DFT results

When Ti4C3O in R-3m, no. 166 is calculated with linear response in r²SCAN, the EPC constant λ is 0.61.
We ran HSE06 on Zn2Sr2As3 in C2/m, no. 12 and found that its volume is 24.2 Å³ per atom. Experiment gives it a volume of 23.86 Å³/atom (173 K, diffraction).
When BeZn3S4 in I-42m, no. 121 (temperature: 300) is calculated with r²SCAN+rVV10, the r2SCAN BTE lattice thermal conductivity along c at 300 K is 19.74 W/(m K).
When Sn2Zn3PtRh in P63/mmc, no. 194 is calculated with r2SCAN, the net magnetization is 0.00 Bohr magnetons per atom.
When SnZnCu2SeS3 in Cm, no. 8 is calculated with HSE06, the calculated energy gap is 1.09 eV.
When PrHfSbO6 in P312 is calculated with HSE06 (remark: 4f levels left out), the calculated minimum direct energy gap is 5.33 eV and the calculated band gap with SOC is 5.17 eV.
We ran phonons alone in r²SCAN, at 300 K on NbMoGaC in P-3m1 and found that its r2SCAN electron mean free path at 300 K, including any spin-orbit correction is 4.2 nm and its intrinsic (phonon-limited) resistivity ρ at 300 K is 34.45 μΩ-cm.
We ran PBEsol on WMn3B4 in Pm and found that its average phonon-limited current spin polarization is -39 %, its maximum spin polarization of the phonon-limited current over all directions is 52 %, its magnitude of the mean spin polarization P of the phonon-limited conductivity is 39 % and its phonon-limited electrical resistivity at 300 K in the lowest-resistivity direction is 24.01 μΩ-cm.